First-principles data

Ge2 Pb1 Si1 [P3m1], (11-20) plane strained biaxially by -2%
functional: DFT (PBEsol)
strain perpendicular to the (11-20) plane: 1.888 %

Cr1 I2 [P2_1]
functional: r²SCAN+D3(BJ)
unit-cell parameter a: 3.909 angstrom
unit-cell parameter b: 13.57 angstrom
unit cell dimension c: 4.234 angstrom
density: 5.082 g/cm³
⟨d_NN⟩: 2.742 angstrom
angle β between the conventional lattice vectors a and c: 117.2 °
experimental value: Cr1 I2 (phase not stated): density 5.1 g/cm³ (298 K)

Al1 Fe1 Lu1 [Amm2]
functional: DFT (PBE)
E_f: -0.35 eV per atom

Mo1 N2 Zr1 [P3m1]
functional: PET-OMAD-S (machine-learned potential)
B_0: 281 GPa

Mo1 S2 Te2 W1 [P-6m2], (0001) plane strained biaxially by -0.75%
functional: PBE+D3(BJ)
strain energy E_s: 1.777 meV per atom
average in-plane stress (tensile positive): -1.774 GPa

zinc-blende ZnS [F-43m]
functional: DFT (PBE)
energy difference ΔE with respect to the R3m phase: -0.94 meV per atom

Cd1 N2 Rb1 Y1 [P222], (100) plane strained biaxially by +1.2%
functional: DFT (PBEsol)
calculated band-gap energy: 0.26 eV

In1 Sn4 [Ccce]
functional: DFT (LDA)
mean atomic volume: 26.8 Å3/atom

Sn3ZnO4, sheet, +1.5% biaxial strain in its plane
functional: DFT (PBEsol)
hole effective mass (harmonic mean over directions): 3.930 mₑ
strain energy E_s: 3.485 meV per atom
mean in-plane 2D stress (positive = tensile): 1.126 N/m

rutile TiO2 [P42/mnm], -0.5% biaxial strain in the (001) plane
functional: GFN1-xTB (tight binding)
mean atomic volume: 9.2 Å3/atom
experimental value: unstrained TiO2 (P42/mnm): volume 10.41 Å³/atom (diffraction)

Ir1 Pt1 Si2 [P2_1/m], (001) plane strained biaxially by -3.6%
functional: PET-OMat-S (machine-learned potential)
mean atomic volume: 14.4 Å3/atom

Y2TiAlO6 [P4/mmm]
functional: DFT (PBEsol)
magnetization M: 0.05 μB per atom

F6 Li2 Nb1 V1 [R3], +1.12% shear deformation between [0001] and [11-20]
functional: DFT (LDA)
remark: doubtful
hole effective mass (harmonic mean over directions): 2.743 mₑ
strain energy E_s: 0.183 meV per atom
τ: 0.507 GPa

chalcopyrite CuGaSe2 [I-42d], under uniaxial strain of +3% in the [110] direction, other dimensions fixed
functional: DFT (PBEsol)
remark: doubtful: the gap is so narrow that the bands may be crossed or inverted
calculated band-gap energy: 0.07 eV
experimental value: unstrained CuGaSe2 (chalcopyrite, I-42d): band gap 1.68 eV

N5 Nb3 Ta1 V1 [Cm], -3.6% equibiaxial strain in (001), other strain components zero
functional: PET-OMat-S (machine-learned potential)
strain energy E_s: 75.43 meV per atom
average in-plane stress (tensile positive): -34.59 GPa

Se1 Te2 Zn3 [Imm2]
functional: Stillinger-Weber (force field)
Hill-averaged shear modulus G_H: 28.30 GPa
E_VRH: 74.73 GPa
polycrystalline Poisson's ratio ν (Hill average): 0.320
aggregate compressional wave velocity V_P: 4.390 km s⁻¹
transverse sound velocity v_t of the polycrystalline aggregate: 2.258 km s⁻¹
Debye temperature Θ_D from the average sound velocity: 252.7 K

Ge2 Pb3 Te5 [R-3m]
functional: DFT (PBEsol)
calculated minimum vertical band gap: 0.538 eV

Ge4SSe2Te [Cm]
functional: GLLB-SC
electron effective mass m*: 0.25 mₑ

C2 Si1 Ti3 [P6_3/mmc]
functional: DFT (LDA)
DOS near E_F (about ±0.4 eV): 0.297 states/eV per atom

tetragonal double perovskite Sr2CdWO6
functional: DFT (PBEsol)
E_f: -2.44 eV per atom

SrHfSb2Te2 [P4mm]
functional: PET-OMAD-S (machine-learned potential)
Hill-averaged shear modulus G_H: 24.66 GPa
E_VRH: 63.44 GPa
elastic constant C11: 90.03 GPa
elastic constant C12: 67.86 GPa
elastic constant C13: 26.87 GPa
elastic constant C33: 56.29 GPa

epsilon-Ag3Sn, (001) plane strained biaxially by -1.5%
functional: PBE+D3
DOS near E_F (about ±0.2 eV): 0.298 states/eV per atom

Ta2MoCN2 [Amm2]
functional: r²SCAN+rVV10
remark: doubtful: it includes the strain energy of another functional's geometry
E_f: -0.93 eV per atom

Bi4 S3 Te3, freestanding sheet, under an in-plane biaxial strain of +2.4%
functional: DFT (PBEsol)
electron effective mass m*: 0.11 mₑ